DFT results

Q: What does DFT-r2SCAN give for Gd2MgGa2 (P4/mbm)?
A: The formation energy is -0.58 eV atom⁻¹.

Task: estimate the r²SCAN+rVV10 result for monoclinic Ag₃Au₂InSe₄ (No. 4).
Answer: ρ 8.17 g/cm^3 and cohesive energy of the solid 3.25 eV atom⁻¹

Task: estimate the DFT-r2SCAN result for orthorhombic YIrGe (No. 62).
Answer: magnetization M 0.00 μB/atom

Task: estimate the DFT-HSE06 result for monoclinic PdTa₂S₆ (No. 12).
Answer: computed energy gap 0.37 eV
In the lab, PdTa2S6 (C2/m) shows a band gap of 0.82 eV (nanostructure, 3 layers).

Q: What does DFT-r2SCAN give for orthorhombic Na₂AuH₃ (No. 71)?
A: The ρ is 4.97 g/cm^3, the energy relative to competing phases is 100 meV atom⁻¹, the cohesive energy of the solid is 2.25 eV atom⁻¹ and the Fermi-level density of states is 0.15 per eV per atom.

Q: What does r²SCAN+U give for CoThI5Br (P1) (remark: the magnetic order is undecided)?
A: The maximum atomic magnetic moment μ_max is 2.65 Bohr magnetons, the saturation magnetisation μ_0M_s is 0.00 T and the energy gain of the FM state over the most stable alternative spin configuration is 0.0 meV per magnetic atom.

Task: estimate the DFT-r2SCAN result for Rb2HgF2 (P4/nmm).
Answer: formation energy -2.25 eV atom⁻¹

Task: estimate the DFT-r2SCAN result for HfZrO4 (P21).
Answer: computed direct gap Eg^dir 4.71 eV

Task: estimate the PBE linear response, Monte Carlo result for cubic Mn₂CoRh (No. 225) (transition: Curie).
Answer: linear-response Curie temperature TC 602 K

Q: What does DFT-HSE06 give for monoclinic TlRu(SO₄)₂ (No. 12)?
A: The average volume per atom is 14.9 Å3/atom.

Task: estimate the DFT-r2SCAN result for orthorhombic MgCuGa (No. 63).
Answer: formation energy -0.21 eV atom⁻¹

Q: What does DFT-PBE give for trigonal calcium metatantalate (CaTa₂O₆) (No. 162) (no spin)?
A: The formation energy is -2.99 eV atom⁻¹.